Simulation summary

When Ba2Mg3Zn4 (Cmce) is calculated with r²SCAN, the colour CIELAB (L*) is 83, the colour CIELAB (a*) is 3, the colour CIELAB (b*) is 4 and the colour CIELAB (C*) is 5. We ran r²SCAN+rVV10 on Ag1 As2 Cu1 Se4 (Fmm2) and found that its mean Bader charge (Ag) is 0.39 e, its mean Bader charge (Cu) is 0.49 e, its mean Bader charge (As) is 0.45 e and its mean Bader charge (Se) is -0.44 e. When Cd1 Ce1 Na2 Se4 (P2/m) is calculated with r²SCAN+rVV10, the mean Bader charge (Na) is 0.85 e, the mean Bader charge (Ce) is 1.87 e, the mean Bader charge (Cd) is 0.90 e and the mean Bader charge (Se) is -1.12 e. When K2 N1 Na1 O3 (I4cm) is calculated with r²SCAN, the electron mass (in the ab plane) is 40 m_e. When In1 Sb1 Sc2 (I-4m2) is calculated with r²SCAN, the mean Bader charge (Sc) is 1.36 e, the mean Bader charge (In) is -1.21 e and the mean Bader charge (Sb) is -1.52 e. We ran r²SCAN on CoPd3As2 (Ibam) and found that its mean Bader charge (Co) is 0.17 e, its mean Bader charge (Pd) is -0.05 e and its mean Bader charge (As) is -0.01 e. We ran r²SCAN on BaAlSi (Pnma) and found that its plasma frequency is 2.40 eV, its rms Fermi velocity is 4.88 ×10⁵ m/s, its resistivity times mean free path is 44.9 ×10⁻¹⁶ Ω m², its lowest plasma frequency is 1.69 eV, its highest plasma frequency is 3.05 eV and its resistivity times mean free path along best axis is 29.9 ×10⁻¹⁶ Ω m². When Mg1 O13 Te6 (R-3) is calculated with r²SCAN, the volume is 14.4 Å³ per atom. Experiment gives it a volume of 14.15 Å³/atom (295 K, diffraction).